First-principles data

Calculations on TaGaAgLaO6 (space group P21) with DFT (r2SCAN) yield a formation energy from the elements of -2.6 eV per atom.
With r2SCAN+U, we obtain for brannerite-type ZnV2O6 (space group C2/m) a formation energy from the elements of -2.2 eV per atom.
Calculations on CdMgYKSe2S2 (space group R3m) with DFT (r2SCAN) yield a formation energy from the elements of -1.6 eV per atom.
Calculations on Ga2La5Si2O4Cl2 (space group P-4m2) with r2SCAN+rVV10 yield a formation energy from the elements of -2.5 eV per atom.
With DFT (r2SCAN), we obtain for ZnY2F8 (space group P21/c) a formation energy from the elements of -3.9 eV per atom.
Calculations on LiSrAlN2 (space group P2/m) with HSEsol yield a formation energy from the elements of -1.0 eV per atom.
Calculations on HfThO4 (space group I41/a) with DFT (r2SCAN) yield a formation energy from the elements of -3.9 eV per atom.
With DFT (r2SCAN), we obtain for coesite (SiO2) (space group C2/c) a formation energy from the elements of -3.0 eV per atom. In the lab, it shows a formation enthalpy of -216.4 kcal/mol, or -3.128 eV/atom (coesite).
With DFT (r2SCAN), we obtain for AuPdHf4 (space group P4/mmm) a formation energy from the elements of -0.5 eV per atom.
With hybrid DFT (HSE06), we obtain for CoLa2O4 (space group I4/mmm) a formation energy from the elements of -2.9 eV per atom.
Calculations on Cu23Ca6 (space group Fm-3m) with DFT (r2SCAN) yield a formation energy from the elements of -0.1 eV per atom.
With DFT (r2SCAN), we obtain for CdTi3B5 (space group P-3m1) a formation energy from the elements of -0.9 eV per atom.
With DFT-PBEsol, we obtain for L10 ZnPt a formation energy from the elements of -0.6 eV per atom.
With DFT (r2SCAN), we obtain for W2LaAsO9 (space group C2/c) a formation energy from the elements of -2.4 eV per atom.
Calculations on Mn2ErSi2 (space group I4/mmm) with DFT (r2SCAN) yield a formation energy from the elements of -0.6 eV per atom.
With DFT (r2SCAN), we obtain for PbHg2Hf3Sc3B8N (space group P3m1) a formation energy from the elements of -0.9 eV per atom.
With hybrid DFT (HSE06), we obtain for Al2H6B3C3P5O20 (space group P21) a formation energy from the elements of -2.0 eV per atom.
Calculations on SrSiP2 (space group I-42d) with HSEsol yield a formation energy from the elements of -0.8 eV per atom.
Calculations on SnMg4Ge11Se24 (space group R3) with r2SCAN+rVV10 yield a formation energy from the elements of -0.5 eV per atom.
Calculations on RuMgSi (space group Pnma) with DFT (r2SCAN) yield a formation energy from the elements of -0.5 eV per atom.
With DFT-PBEsol, we obtain for NiAs-type BaO (space group P63/mmc) a formation energy from the elements of -2.6 eV per atom. Experiment gives BaO (Fm-3m) a formation enthalpy of -548 kJ/mol (quoted experimental value).
With DFT (r2SCAN), we obtain for LaBaNaSiO5 (space group Ima2) a formation energy from the elements of -3.1 eV per atom.
With r2SCAN+rVV10, we obtain for ScCsO2 (space group R-3m) a formation energy from the elements of -2.9 eV per atom.
With DFT (r2SCAN), we obtain for Zr8O15H2 (space group Pmm2) a formation energy from the elements of -3.3 eV per atom.
With DFT (r2SCAN), we obtain for BiBa2O4 (space group I4/mmm) a formation energy from the elements of -2.2 eV per atom.
With r2SCAN+rVV10, we obtain for In2AgKS4 (space group I-42m) a formation energy from the elements of -0.8 eV per atom.
With DFT (r2SCAN), we obtain for Sn3Ac (space group P63/mmc) a formation energy from the elements of -0.5 eV per atom.
With r2SCAN+rVV10, we obtain for PtPd2As6 (space group Pbca) (no spin) a formation energy from the elements of -0.4 eV per atom.
With DFT (r2SCAN), we obtain for Ga3FeZn8O9N3 (space group P1) a formation energy from the elements of -1.3 eV per atom.
With DFT-PBEsol, we obtain for SrGeO2 (space group P21/m) a formation energy from the elements of -2.2 eV per atom.
With DFT (r2SCAN), we obtain for VSr2KO5 (space group I4/mcm) a formation energy from the elements of -2.8 eV per atom.
With DFT (r2SCAN), we obtain for V4HfLu3O12 (space group P21/m) a formation energy from the elements of -3.2 eV per atom.